Simulation summary

unsupported c-ZrO2(111) film (P-43m, 5 cation layers), with 1 HF taken up on each face per 45 Å² cell / r²SCAN+rVV10 (remark: not checked against measurements; the film left that phase as it relaxed, and what it became depends on the search) / cation interlayer relaxation Δd_1,2 vs. bulk (counted from the surface inward, top and bottom averaged) 0.2 % / cation interlayer relaxation Δd_2,3 vs. bulk (counted from the surface inward, top and bottom averaged) 0.9 %
cubic SrTiO3 [Pm-3m, No. 221], Fe_i center / HSE06 (remark: this charge state isn't settled) / d_min(Fe–O), q = +4 1.80 Å / d_min(Fe–O), q = +3 1.80 Å / d_min(Fe–O), q = +2 1.88 Å / d_min(Fe–O), q = +1 1.96 Å
Mo(110) (clean surface), surface Mo atom (bonded to 10 Mo, and to Cl and Hf of the adsorbate; level with the adsorbate-free surface's top heavy atom; one of 2 alike) beside intact adsorbed HfCp2Cl2, coverage 0.89 per nm² / RPBE ΔSCF on r²SCAN+rVV10 geometries (remark: its lab check passed, but had no case like this; at best metastable, as a reacted form is lower) / Mo 3d5/2 core-level binding energy relative to EF (calibrated against one experimental peak) 227.76 eV / Mo 3d5/2 chemical shift referenced to the substrate's own Mo 3d5/2 line -0.13 eV
aqueous equilibrium [Ce(NH2OH)(H2O)7]³⁺ ⇌ [Ce(NH2O)(H2O)6]²⁺ + H2O + H⁺, ligand, in any protonation state: hydroxylamine / ωB97M-V/SMD//B3LYP-D4 with 12 explicit outer waters (remark: this method missed its lab check; the method's mean absolute error on like measurements is 1.6 log units) / pKa value at 25 °C 7.3 / ΔrG° at 25 °C 41.7 kJ/mol
amorphous InGaZnO4 generated with a cooling rate of 270 K/ps, Ga atom (bonded to 4 O at 1.79 to 1.89 Å), defect-free, quenched sample 7 / HSE06 on r²SCAN geometries (remark: such values missed their lab check; a learned potential made the glass) / NQCC C_Q for Ga-71 -21.4 MHz
F⁻ formation from gaseous AlF3(C2H4) by electron-induced ion-pair dissociation, leaving AlF2(C2H4)⁺ / PBE0-D3(BJ)//ωB97X-D3(BJ) (remark: not checked against measurements) / thermodynamic threshold energy at 0 K 10.25 eV
gas-phase reaction Ir(acac)(cod) → Ir(cod) + acac, acac: acetylacetonate, cod: 1,5-cyclooctadiene / a collision-limit estimate on ωB97M-V//PBE0-D3(BJ) with Lindemann falloff (remark: not checked against measurements) / log k upper limit (base 10, k in s⁻¹) at 300 °C and 100 Pa N2 -23.0
monoclinic HfO2, Fe_Hf center, charge -1, spin 5/2, about C1 symmetry, nucleus: O with 3 Hf at 2.13 to 2.24 Å and 1 Fe at 2.17 Å, 2.17 Å from the atom with the most spin / DD-PBE0 on HSE06 geometries / isotropic ¹⁷O hyperfine constant A_iso -8.43 MHz / uniaxial hyperfine constant b of the oxygen-17 nucleus (A∥ = a + 2b) -2.19 MHz / ¹⁷O quadrupole coupling constant -1.17 MHz / net spin within the atom's Voronoi cell 0.072 electrons
an isolated pair of neutral C and I atoms, lowest electronic state found, head-on collision, by centre-of-mass energy / scalar-relativistic ωB97M-V (remark: not checked against measurements) / r_min at 1000 eV 0.4372 Å / r_min at 3000 eV 0.2761 Å
SrCd2 [Imma, No. 74], axes a < b < c / r2SCAN / unit cell dimension a 5.089 Å / unit-cell parameter b 8.100 Å / c 8.448 Å [experimental value: a = 5.046, b = 8.008, c = 8.451 Å (diffraction, on the paper's own axes)]
aqueous Sc-O scission with HF2⁻ as the etching species (Sc(OH)2(H2O)-OSc(OH)2(H2O) cluster for Sc2O3), 3 further explicit waters, etchant at 1 mol/L, an alternative to the lowest path found, a path on which the metal first binds the new group / ωB97M-V/C-PCM//B3LYP-D4 (remark: this method missed its lab check; the metal has fewer neighbors than in many solids, so may react far more easily than its film; the metal may hold too few waters; ωB97M-V's barriers on metals are below measured ones; forms with a further bridge, which can be much lower, were left out) / overall free-energy barrier ΔG‡ (25 °C, largest climb from the reactants or any earlier minimum) 66.2 kJ/mol
amorphous In-Zn oxide (In:Zn = 1:2), Zn atom (neighbours O at 1.86, 1.94, 1.98 and 2.23 Å; nearest metal Zn at 2.79 Å; 2.59 Å from the defect) at interstitial H (charge +1; as a hydroxyl; nearest metals Zn at 2.4 Å, Zn at 2.6 Å, Zn at 2.6 Å, In at 2.7 Å and Zn at 2.8 Å) / r²SCAN ΔSCF (remark: not checked against measurements; a learned potential made the glass; without the cell's charged background, about 0.2 eV higher per unit of positive charge) / Zn 2p core-level binding energy shift relative to the Zn average in the defect-free film 0.55 eV